How well do first-principles methods describe SrZn2P2 (P-3m1)?

### Direct gap
| source | value | notes |
|---|---|---|
| WC | 0.81 eV | calculated |
| HSE06+D3 | 1.89 eV | calculated |
| GW (G₀W₀@r²SCAN) | 1.89 eV | calculated |
| rVV10 | 0.75 eV | calculated |
| GW (G₀W₀@PBE) | 1.63 eV | calculated |
| LDA | 0.89 eV | calculated |
| PBE+D3(BJ) | 0.94 eV | calculated |
| revPBE | 0.97 eV | calculated |
| rev-vdW-DF2 | 0.79 eV | calculated |
| PBEsol | 0.89 eV | calculated |
| r2SCAN | 1.27 eV | calculated |
| PBE | 0.85 eV | calculated |
| HSE06@PBE | 1.78 eV | calculated |
| HSE06 | 1.79 eV | calculated |
| measured | 1.89 eV | smallest direct gap, powder, diffuse reflectance |

### Lattice constant a
| source | value | notes |
|---|---|---|
| r2SCAN | 4.081 Å | calculated |
| HSE06 | 4.101 Å | calculated |
| PBEsol | 4.048 Å | calculated |
| measured | 4.1 Å | powder, Guinier X-ray diffraction |

### Band gap
| source | value | notes |
|---|---|---|
| optB86b-vdW | 0.78 eV | calculated |
| GW (G₀W₀@PBE) | 1.39 eV | calculated |
| r²SCANh | 1.57 eV | calculated |
| r2SCAN | 1.09 eV | calculated |
| HSE06+D3 | 1.45 eV | calculated |
| PBE | 0.82 eV | calculated |
| r²SCAN+D3(BJ) | 1.09 eV | calculated |
| DD-r²SCANH with spin-orbit coupling | 1.57 eV | calculated |
| LDA | 0.68 eV | calculated |
| GW (G₀W₀@r²SCAN) | 1.67 eV | calculated |
| PBEsol | 0.70 eV | calculated |
| WC | 0.73 eV | calculated |
| HSEsol | 1.37 eV | calculated |
| HSE06 | 1.47 eV | calculated |
| measured | 1.7 eV | powder, diffuse reflectance |

### Lattice constant c
| source | value | notes |
|---|---|---|
| PBEsol | 7.021 Å | calculated |
| r2SCAN | 7.107 Å | calculated |
| HSE06 | 7.111 Å | calculated |
| measured | 7.101 Å | powder, Guinier X-ray diffraction |